Calculated properties

At the DFT (LDA) level, PbPtSeTe [P4/mmm, #123] (remark: doubtful: it includes the strain energy of another functional's geometry) shows an E_f of 0.0 eV atom⁻¹.
According to rev-vdW-DF2, Sc2Ge2Te5 [P-3m1] has a calculated minimum direct band gap of 0.781 eV.
According to WC, Pb2CGe [P3m1] (remark: doubtful) has a mean density of states in a window of roughly ±0.2 eV centred on EF of 0.382 states/eV per atom and a Fermi velocity averaged over the Fermi surface of 4.216 10⁵ m/s.
At the DFT-PBEsol level, chalcopyrite SnCdAs2 shows a C44 of 32.33 GPa, a Voigt-Reuss-Hill Poisson ratio ν_VRH of 0.310, a longitudinal sound speed in the polycrystalline material of 3.917 km s⁻¹, a vt (polycrystal) of 2.053 km s⁻¹ and a Debye temperature (elastic) of 225.1 K. Measurements on SnCdAs2 (I-42d) find a transverse speed of sound of 2.06 km/s and a Debye temperature of 234 K (from lattice thermal conductivity and specific heat near 4 K).
At the DFT-PBEsol level, cristobalite-type BAsO4 shows an atomic volume of 12 Å³/atom. Measurements on it find a volume of 11.26 Å³/atom (diffraction).
According to DFT (r2SCAN), zinc blende MoN has a mean density of states in a window of roughly ±0.2 eV centred on EF of 1.013 states/eV per atom and a Fermi velocity averaged over the Fermi surface of 3.987 10⁵ m/s.
At the DFT (r2SCAN) level, CaGeMoO6 [P312] (on the lattice of SrGeMoO6) shows an average electron effective mass of 0.86 mₑ.
At the r2SCAN+rVV10 level, Cd3SnSe2Te2 [Pm, #6] (using the SnGe3Se2Te2 cell parameters) shows a mean density of states in a window of roughly ±0.2 eV centred on EF of 0.174 states/eV per atom.